{"compound": "Pt4GeSi3", "space_group": "Pmc21", "system": "+1% uniaxial strain along [010]", "method": "DFT (r2SCAN)", "cell parameter a [Å]": 3.608, "unit cell dimension b [Å]": 12.16, "lattice parameter c [Å]": 5.652, "D_calc [g/cm^3]": 12.55, "mean distance to the closest neighbouring atom [Å]": 2.431, "shortest Ge–neighbor distance in the first coordination shell [Å]": 2.491}
{"compound": "ordered Sc0.5Al0.5N", "space_group": "C2/m", "system": "+1.6% biaxial strain in the (010) plane", "method": "DFT (PBE)", "cell parameter a [Å]": 16.10, "unit cell dimension b [Å]": 3.033, "lattice parameter c [Å]": 5.404, "D_calc [g/cm^3]": 3.991, "mean distance to the closest neighbouring atom [Å]": 2.129, "shortest N–neighbor distance in the first coordination shell [Å]": 2.058}
{"compound": "alpha-Rh2O3", "system": "+2% biaxial strain in the (0001) plane", "method": "DFT (PBE)", "cell parameter a [Å]": 5.279, "lattice parameter c [Å]": 13.69, "D_calc [g/cm^3]": 7.655, "mean distance to the closest neighbouring atom [Å]": 2.067, "shortest O–neighbor distance in the first coordination shell [Å]": 2.067, "longest O–X distance (X = first-shell neighbor) [Å]": 2.092, "experiment": "unstrained Rh2O3 (R-3c): a = 5.108, c = 13.81 Å (powder); unstrained Rh2O3 (hexagonal, R-3c): density 8.2 g/cm³ (298 K)"}
{"compound": "MoP", "space_group": "P-6m2", "system": "at 10 GPa", "method": "DFT (PBEsol)", "cell parameter a [Å]": 3.158, "lattice parameter c [Å]": 3.150, "D_calc [g/cm^3]": 7.750, "mean distance to the closest neighbouring atom [Å]": 2.409, "shortest Mo–neighbor distance in the first coordination shell [Å]": 2.409, "longest Mo–X distance (X = first-shell neighbor) [Å]": 2.409, "experiment": "MoP (P-6m2) at ambient pressure: density 7.271 g/cm³ (X-ray); MoP (WC type, hexagonal, P-6m2) at ambient pressure: a = 3.23, c = 3.207 Å"}